* wurtzite BeO [P63mc]: evGW0 from r2SCAN minimum vertical QP gap in eigenvalue-only self-consistent GW with fixed W (evGW0) 11.51 eV; vs observed: band gap 10.6 eV (wurtzite)